{"formula": "Ta3Ru2 intermetallic", "sg": "R-3m, No. 166", "xc": "r2SCAN meta-GGA", "formation enthalpy [eV atom⁻¹]": 0.1}
{"formula": "manganese iron cobalt germanide (MnFe5CoGe)", "sg": "P2/m, No. 10", "case": "P2/m configuration, 29% heteroatomic pairs", "xc": "SevenNet-0 (machine-learned potential)", "formation enthalpy [eV atom⁻¹]": -0.1}
{"formula": "Li4HF3", "sg": "Pm-3m, No. 221", "case": "uniaxial strain ∥ [111]: -0.75%", "xc": "WC", "effective mass of electrons [m_e]": 1.22}
{"formula": "Cd3SbI3", "sg": "Pm", "xc": "DFT (PBEsol)", "formation enthalpy [eV atom⁻¹]": -0.5}
{"formula": "MgHgGe2P4", "sg": "I-4, No. 82", "xc": "MS-PBEl", "atomic volume [Å^3/atom]": 22}
{"formula": "A-type lanthanum sesquioxide", "case": "+4.5% [1-100]/[0001] shear strain", "xc": "r2SCAN+SOC", "calculated energy band gap [eV]": 4.2, "measured": "unstrained La2O3 (P-3m1): band gap 6.0 eV (approximate)"}
{"formula": "Ag2ZnBr2I2", "sg": "P1, No. 1", "xc": "GFN1-xTB (tight binding)", "effective mass of electrons [m_e]": 0.53}
{"formula": "lead(II) zirconate (PbZrO3)", "sg": "R-3, No. 148", "xc": "GW (G0W0 from r2SCAN)", "calculated energy band gap [eV]": 4.3}
{"formula": "V2FeNi3 intermetallic", "sg": "P4/mmm, No. 123", "xc": "DFT (PBEsol)", "net magnetization [Bohr magnetons per atom]": 0.5}
{"formula": "NiBiO4", "sg": "I41md", "xc": "r2SCAN meta-GGA", "atomic volume [Å^3/atom]": 12}
{"formula": "Mn2FePd6 intermetallic", "sg": "Fmmm, No. 69", "case": "+4.5% [100]/[010] shear strain", "xc": "DFT (PBEsol)", "remark": "not the ground state", "net magnetization [Bohr magnetons per atom]": 1.4}
{"formula": "Ca3CdO4", "sg": "Pmmm", "xc": "MACE-MPA-0 (machine-learned potential)", "GH [GPa]": 64.03, "E_Hill [GPa]": 160.1, "Voigt-Reuss-Hill Poisson ratio ν_VRH": 0.250, "longitudinal acoustic velocity (polycrystalline average) [km/s]": 6.598, "polycrystalline transverse sound velocity [km/s]": 3.809, "θD^el [K]": 523.0}
{"formula": "NiCu7 intermetallic", "sg": "I4/mmm, No. 139", "xc": "DFT (PBEsol)", "bulk modulus B [GPa]": 176}
{"formula": "FeIr4", "sg": "C2/m", "case": "-1% biaxial strain in the (001) plane", "xc": "HSE06 hybrid DFT", "net magnetization [Bohr magnetons per atom]": 0.0}
{"formula": "CuScS2", "sg": "I-42d", "xc": "PET-OMAD-S (machine-learned potential)", "atomic volume [Å^3/atom]": 20, "measured": "CuScS2 (P3m1): volume 18.40 Å³/atom (diffraction)"}
{"formula": "C12H8O4S4", "sg": "C2221, No. 20", "case": "(001)-plane biaxial strain: +2.4%, cell clamped out of plane", "xc": "sX-LDA", "calculated minimum direct band gap [eV]": 2.099}
{"formula": "C6H6BFO2", "sg": "P21/c, No. 14", "case": "+2% isotropic strain within the (010) plane", "xc": "HSE06+D3", "cell parameter a [Å]": 5.732, "lattice parameter b [Å]": 4.928, "length of lattice vector c [Å]": 22.49, "theoretical density [g/cc]": 1.463, "avg. NN distance rNN [Å]": 1.128, "shortest bond length from F to its first coordination sphere [Å]": 1.356}
{"formula": "titanium nickel zinc germanide (TiNi4Zn2Ge)", "sg": "P4/mmm, No. 123", "case": "P4/mmm configuration, 67% heteroatomic pairs", "xc": "MACE-MPA-0 (machine-learned potential)", "atomic volume [Å^3/atom]": 12}
{"formula": "Pb4Nb2O9", "sg": "P63/m", "xc": "SevenNet-l3i5 (machine-learned potential)", "bulk modulus B [GPa]": 81}
{"formula": "Ti6C5O", "sg": "C2/m, No. 12", "xc": "r2SCAN meta-GGA", "formation enthalpy [eV atom⁻¹]": -1.4}
{"formula": "HfZrSbAs", "sg": "P-6m2", "xc": "r2SCAN meta-GGA", "cell parameter a [Å]": 3.918, "length of lattice vector c [Å]": 13.26, "theoretical density [g/cc]": 8.788, "avg. NN distance rNN [Å]": 2.738}
{"formula": "Cd2Hg4S3Se3", "sg": "Cm, No. 8", "case": "-1.6% isotropic strain within the (100) plane", "xc": "r2SCAN meta-GGA", "maximum first-shell Cd–neighbour separation r_max [Å]": 2.647, "strain perpendicular to the (100) plane [%]": 2.425}
{"formula": "molybdenum gallium carbide (Mo3GaC2)", "sg": "P63/mmc, No. 194", "xc": "DFT (PBEsol)", "formation enthalpy [eV atom⁻¹]": -0.1}
{"formula": "Sr2IrO4", "sg": "I4/mmm", "xc": "DFT (PBEsol)", "remark": "doubtful", "GH [GPa]": 63.39, "E_Hill [GPa]": 166.8, "second-order elastic constant C11 [GPa]": 260.8, "second-order elastic constant C12 [GPa]": 145.1, "second-order elastic constant C13 [GPa]": 67.84, "second-order elastic constant C33 [GPa]": 277.4}
{"formula": "In3GaAs2Sb2", "sg": "Fmm2", "case": "-0.75% biaxial strain in the (001) plane", "xc": "PET-MAD-S 1.6 (machine-learned potential)", "atomic volume [Å^3/atom]": 30}
{"formula": "calcium lead iodide (Ca2PbI6)", "sg": "P-31m, No. 162", "xc": "PET-OMat-S+D3(BJ) (machine-learned potential)", "formation enthalpy [eV atom⁻¹]": -1.6}
{"formula": "K2TiN2", "sg": "P-3m1", "xc": "r2SCAN+SOC", "formation enthalpy [eV atom⁻¹]": -0.5}
{"formula": "potassium copper sulfide (KCu3S2)", "sg": "R-3m, No. 166", "xc": "DFT-LDA", "remark": "doubtful: it includes the strain energy of another functional's geometry", "formation enthalpy [eV atom⁻¹]": -0.4}
{"formula": "L12 HfPt3", "xc": "HSE12s", "DOS near EF (about ±0.2 eV) [states/eV per atom]": 0.056, "GH [GPa]": 125.0, "E_Hill [GPa]": 321.9, "second-order elastic constant C11 [GPa]": 387.4, "second-order elastic constant C12 [GPa]": 186.1, "second-order elastic constant C44 [GPa]": 144.4}
{"formula": "BaAlAsPO8", "sg": "P3m1, No. 156", "xc": "r2SCAN meta-GGA", "cell parameter a [Å]": 5.190, "length of lattice vector c [Å]": 7.286, "theoretical density [g/cc]": 3.890, "avg. NN distance rNN [Å]": 1.728, "shortest bond length from As to its first coordination sphere [Å]": 1.662, "maximum first-shell As–neighbour separation r_max [Å]": 1.673}
{"formula": "BaLaCuS2Te", "sg": "Cmcm, No. 63", "xc": "DFT (PBEsol)", "cell parameter a [Å]": 4.183, "lattice parameter b [Å]": 14.28, "length of lattice vector c [Å]": 11.49, "theoretical density [g/cc]": 5.148, "avg. NN distance rNN [Å]": 2.598}
{"formula": "Cu2HgSnS2Se2", "sg": "P1, No. 1", "xc": "optB86b-vdW+U", "power reflection coefficient at 589 nm [%]": 31.63, "real refractive index (589 nm)": 3.160, "imaginary refractive index (589 nm)": 1.087, "real refractive index (193 nm)": 2.009, "imaginary refractive index (193 nm)": 1.714}